Simulation summary

When Cu1 N2 Ti3 in P6₃/mmc is calculated with PET-MAD-S 1.6 (machine-learned potential), the volume is 11.3 Å³/atom.
When Co3 Ge1 In2 in Cmmm is calculated with HSE06, the volume is 13.7 Å³/atom.
We ran TM on Ge2 Si1 in Imm2 (uniaxially strained by -1.5% along [001]) and found that its volume is 21.4 Å³/atom.
We ran rev-vdW-DF2 on CdGeN2 in R3m and found that its volume is 13.6 Å³/atom.
When Au1 Nb2 V1 in P4/mmm is calculated with mBEEF, the volume is 16.4 Å³/atom.
When Ga1 Ge1 Mg2 in Amm2 is calculated with PBEsol, the volume is 19.6 Å³/atom.
When rock-salt ZnSe is calculated with PET-OMAD-S (machine-learned potential), the volume is 18.3 Å³/atom. In the lab, ZnSe (F-43m) shows a volume of 22.76 Å³/atom (diffraction).
We ran PBEsol on Y2ZrScP2 in Immm and found that its volume is 20.1 Å³/atom.
When Mo1 Rh6 Sn1 in P4/mmm is calculated with HSE06, the volume is 14.3 Å³/atom.
We ran AM05 on Al4 In1 La2 Zn3 in P-4m2 and found that its volume is 20.2 Å³/atom.
When Ag2 Ge1 S2 Se1 in Cmc2₁ is calculated with r2SCAN, the volume is 23.5 Å³/atom.
When wurtzite GaP in P6₃mc is calculated with PBEsol, the volume is 20.1 Å³/atom. Measurements on GaP (F-43m) find a volume of 20.24 Å³/atom (diffraction).
We ran HISS on Ag4 Au3 Cu1 P4 in I-42m and found that its volume is 17.5 Å³/atom.
When O1 Sc3 Zr1 in Pm-3m is calculated with PET-OMAD-S (machine-learned potential), the volume is 17.9 Å³/atom.
We ran HSE06 on Ge1 Pt1 V1 in P2₁/m (+3% isotropic strain within the (100) plane) and found that its volume is 14.7 Å³/atom.
We ran r2SCAN on Hf1 Sn8 Ti3 in P422 and found that its volume is 23.8 Å³/atom.
When K1 Li1 Te1 in P-6m2 is calculated with r2SCAN+D3(BJ), the volume is 31.0 Å³/atom. When K1 Li1 Te1 (P4/nmm) is measured, the volume is 30.12 Å³/atom (diffraction).
We ran HSE06 on Ca3 La4 Mg3 in P2/m (remark: doubtful: the cells may differ in a second way, such as a distortion that only some of them made, so their differences needn't come from the stated change) and found that its volume is 35.2 Å³/atom.
We ran r2SCAN on Ag5 Bi1 F8 in C2/m and found that its volume is 16.2 Å³/atom.
When AlSb in P63/mmc (-2% biaxial strain in the (0001) plane) is calculated with PBEsol, the volume is 22.7 Å³/atom. Measurements on unstrained AlSb (F-43m) find a volume of 28.86 Å³/atom (diffraction).
When Mg1 Se3 Te1 Zn3 in Amm2 (+3% isotropic strain within the (001) plane) is calculated with LDA, the volume is 24.7 Å³/atom.
When Ga1 Hf1 Sc2 in P4/mmm is calculated with r2SCAN+SOC, the volume is 20.9 Å³/atom.
We ran r2SCAN on Lu4 N2 S2 Se1 in C2/m and found that its volume is 20.3 Å³/atom.
We ran SCAN on Na2BaSrSb2 in P-4m2 and found that its volume is 38.9 Å³/atom.